Computed values

compound; symmetry; system; functional; remark; result; observed
Pb3O4; P42/mbc; In substituting for Pb (6-fold site), 1 in 12; r²SCAN; -; "lattice parameter a 8.832 Å; unit-cell edge length c 6.621 Å; mean distance between the dopant and its 6 nearest neighbours 2.186 Å; per-atom volume change ΔV/V_0 -1.719 %"; -
PdScY; No. 189; -; r²SCAN; -; "lattice parameter a 7.079 Å; unit-cell edge length c 4.780 Å; mass density 5.770 g cm⁻³; mean NN distance 2.756 Å; minimum interatomic distance 2.655 Å"; -
SnPO₃F (tin(II) monofluorophosphate); No. 14; -; r²SCAN+rVV10; -; "lattice parameter a 4.623 Å; cell parameter along the b axis 12.44 Å; unit-cell edge length c 6.099 Å; mass density 4.144 g cm⁻³; mean NN distance 1.629 Å; ∠(a, c) of the conventional cell 98.11 deg"; a = 4.621, b = 12.644, c = 6.194 Å (crystal structure determination, on the paper's own axes)
Ti7CuAl6; P2/m; -; r²SCAN; -; "lattice parameter a 6.869 Å; cell parameter along the b axis 2.819 Å; unit-cell edge length c 11.58 Å"; -
BaNb₄O₆; No. 123; substitutional lead on the niobium site (5-fold site), 1 of 16 replaced; r²SCAN; -; "lattice parameter a 4.234 Å; unit-cell edge length c 8.200 Å; mean distance between the dopant and its 5 nearest neighbours 2.255 Å; per-atom volume change ΔV/V_0 1.840 %"; -
Bi2In3SbTe9; Cm; -; HSE06+D3; -; "lattice parameter a 7.383 Å; cell parameter along the b axis 12.88 Å; unit-cell edge length c 10.64 Å; mass density 6.897 g cm⁻³; mean NN distance 2.932 Å; ∠(a, c) of the conventional cell 104.7 deg"; -
SrHfO₃ (strontium hafnate); No. 63; -; GGA-PBEsol; -; "lattice parameter a 8.093 Å; cell parameter along the b axis 8.193 Å; unit-cell edge length c 8.151 Å"; -
AlFr₂Sb₂; No. 15; substitutional cadmium on the aluminum site, 1 of 6 replaced; r²SCAN; -; "lattice parameter a 10.94 Å; cell parameter along the b axis 15.79 Å; unit-cell edge length c 7.282 Å; mean distance between the dopant and its 4 nearest neighbours 2.840 Å; per-atom volume change ΔV/V_0 1.202 %"; -
AgCaH₆Rh; No. 216; substitutional iridium on the rhodium site, 1 of 4 replaced; r²SCAN; -; "lattice parameter a 7.026 Å; mean distance between the dopant and its 6 nearest neighbours 1.665 Å; per-atom volume change ΔV/V_0 0.613 %"; -
TiAl₃ (titanium trialuminide); No. 12; substitutional niobium on the titanium site, 1 of 9 replaced; r²SCAN; -; "lattice parameter a 5.043 Å; cell parameter along the b axis 2.912 Å; unit-cell edge length c 9.114 Å; mean distance between the dopant and its 12 nearest neighbours 2.862 Å; per-atom volume change ΔV/V_0 0.258 %"; -
GeNi₅S₂; No. 139; substitutional oxygen on the sulfur site, 1 of 8 replaced; r²SCAN+rVV10; -; "lattice parameter a 3.526 Å; unit-cell edge length c 17.05 Å; mean distance between the dopant and its 4 nearest neighbours 1.948 Å"; -
TaPtCuZn; F-43m; -; r²SCAN; -; lattice parameter a 6.166 Å; -
V6SnGe; Pm-3; Si substituting for Ge, 1 in 4; r²SCAN; -; "lattice parameter a 4.832 Å; mean distance between the dopant and its 12 nearest neighbours 2.631 Å; per-atom volume change ΔV/V_0 -0.398 %"; -
Cd₂K₂STe₂; No. 12; -; r²SCAN; -; "lattice parameter a 14.69 Å; cell parameter along the b axis 4.556 Å; unit-cell edge length c 8.261 Å"; -
F₅NaNbORb₂; No. 107; substitutional sulfur on the fluorine site (4-fold site), 1 of 20 replaced; r²SCAN; -; "lattice parameter a 6.247 Å; unit-cell edge length c 8.566 Å; mean distance between the dopant and its 2 nearest neighbours 2.415 Å; per-atom volume change ΔV/V_0 4.097 %"; -
PdTe₂ (palladium ditelluride); No. 164; substitutional nickel on the palladium site, 1 of 9 replaced; r²SCAN; -; "lattice parameter a 4.049 Å; unit-cell edge length c 5.237 Å; mean distance between the dopant and its 6 nearest neighbours 2.608 Å; per-atom volume change ΔV/V_0 -0.695 %"; -
CdO₅Zn₄; No. 119; substitutional copper on the zinc site (site 1 of 2), 1 of 20 replaced; r²SCAN; -; "lattice parameter a 3.298 Å; unit-cell edge length c 23.12 Å; mean distance between the dopant and its 4 nearest neighbours 1.971 Å; per-atom volume change ΔV/V_0 -0.119 %"; -
rock salt gallium(III) nitride; -; substitutional europium on the gallium site, 1 of 27 replaced; GGA-PBEsol; -; "lattice parameter a 4.257 Å; mean distance between the dopant and its 6 nearest neighbours 2.289 Å; per-atom volume change ΔV/V_0 2.668 %"; -
L12 Pd₃V; -; substitutional cadmium on the palladium site, 1 of 24 replaced; r²SCAN; not the ground state; "lattice parameter a 3.897 Å; mean distance between the dopant and its 12 nearest neighbours 2.795 Å; per-atom volume change ΔV/V_0 1.137 %"; -
Sb2Se2Te; R-3m; S substituting for Te, 1 in 7; r²SCAN+D3(BJ); -; "lattice parameter a 4.093 Å; unit-cell edge length c 29.39 Å; mean distance between the dopant and its 6 nearest neighbours 3.005 Å; per-atom volume change ΔV/V_0 -1.323 %"; -
geikielite (magnesium metatitanate); -; substitutional hafnium on the titanium site, 7.14% Hf doping; HSE06; -; "lattice parameter a 5.063 Å; unit-cell edge length c 13.89 Å; mean distance between the dopant and its 6 nearest neighbours 2.073 Å; per-atom volume change ΔV/V_0 0.943 %"; -
K2NaZnF6; I4/m; -; GGA-PBEsol; -; "lattice parameter a 5.849 Å; unit-cell edge length c 8.331 Å"; -
Ca₃Pd₂Sn₃; No. 12; -; GGA-PBEsol; -; "lattice parameter a 16.38 Å; cell parameter along the b axis 4.617 Å; unit-cell edge length c 5.233 Å; mass density 5.902 g cm⁻³; mean NN distance 2.839 Å; ∠(a, c) of the conventional cell 101.5 deg"; -
GaInSc₆; No. 123; substitutional lithium on the gallium site, 1 of 4 replaced; r²SCAN; -; "lattice parameter a 4.484 Å; unit-cell edge length c 8.885 Å; mean distance between the dopant and its 12 nearest neighbours 3.176 Å; per-atom volume change ΔV/V_0 1.221 %"; -